Simulation summary

TaAu (P4/nmm), +2.4% uniaxial strain along [100] / AM05 / calculated E$_{g}$ 0.00 eV
Al$_{2}$GaN$_{3}$ (I4/mmm), +1.6% biaxial strain in the (001) plane / LDA+SOC / calculated E$_{g}$ (direct) 3.044 eV; vs experiment: Al2GaN3 (alloy, P63mc): band gap 4.87 eV (film, optical transmittance and reflectance)
cesium bisulfide (CsHS) (I4/m) / SCAN0 / cell volume per atom 25.8 Å³/atom
seleninyl difluoride (SeOF$_{2}$) (P1) / rVV10 / wavenumber of the lowest-lying optical phonon at the Brillouin zone centre (negative if imaginary) 100.8 cm^-1
Li$_{2}$RbCsSe$_{2}$ (P4mm) / DFT (r2SCAN) / formation energy -1.38 eV per atom
ZrSc$_{2}$In$_{2}$ (I4/mmm) / AM05 / cell volume per atom 22.7 Å³/atom
PtCs$_{2}$I$_{2}$Br$_{2}$ (Pmm2) / hybrid DFT (HSE06) / calculated E$_{g}$ (direct) 2.802 eV / hole conductivity effective mass (directional harmonic mean) 2.943 mₑ
PbRaTeO$_{6}$ (P312) / PET-MAD-S 1.6 (machine-learned potential) (remark: without LO-TO splitting) / highest optical phonon frequency at Γ 637 cm^-1
Al$_{3}$AgTi$_{2}$ (P3m1) / DFT (PBEsol) / bulk modulus B 105 GPa
Cd$_{2}$InZnSr (C2) / DFT (PBEsol) / calculated E$_{g}$ 0.00 eV
CaZnAl4 (F-43m), on the lattice of CaMgAl4 / hybrid DFT (HSE06) / calculated E$_{g}$ 0.00 eV
Al$_{2}$NbCu (P4/mmm) / DFT (PBEsol) / bulk modulus B 147 GPa
V6CuNi (Pm-3) / PET-OMat-S (machine-learned potential) (remark: without LO-TO splitting) / highest optical phonon frequency at Γ 334 cm^-1
AlGaScN$_{3}$ (Imm2), -0.75% uniaxial strain along [010] / SCAN+rVV10 / calculated E$_{g}$ 2.06 eV
Ag$_{2}$GeMoN$_{4}$ (I$\bar{4}$) / MACE-MPA-0 (machine-learned potential) / formation energy 0.21 eV per atom
ordered Sn$_{0.25}$Si$_{0.75}$ (R3m) / M06-SX / calculated E$_{g}$ (direct) 0.590 eV
SnBaS$_{2}$ (P2$_{1}$/m) / DFT (PBEsol) (remark: doubtful) / total (electronic + ionic) dielectric constant 37.8
indium monophosphide (InP) / BLYP / cell volume per atom 28.5 Å³/atom; vs experiment: volume 25.41 Å³/atom (diffraction)
Cd$_{4}$MgS$_{2}$Se$_{3}$ (Imm2) / AM05 (remark: doubtful: it includes the strain energy of another functional's geometry) / formation energy -0.71 eV per atom
Al3NPAs (Imm2) / DFT (r2SCAN) (remark: without LO-TO splitting) / highest optical phonon frequency at Γ 535 cm^-1
LaAlF6 (Fm-3m) / DFT (r2SCAN) / cell volume per atom 17.7 Å³/atom
Cu$_{2}$BaS$_{2}$ (I4$_{1}$/amd), -2% biaxial strain in the (001) plane / DFT (PBEsol) / strain-induced change in total energy 4.478 meV per atom / avg. in-plane stress (+ = tension) -1.569 GPa
FeCaSrBaS$_{6}$ (F$\bar{4}$3m) / mBEEF / net magnetization 0.37 μB per atom
TiAl3-type InPd$_{3}$ (I4/mmm), +2% biaxial strain in the (110) plane, other dimensions held / r2SCAN+SOC / calculated E$_{g}$ 0.00 eV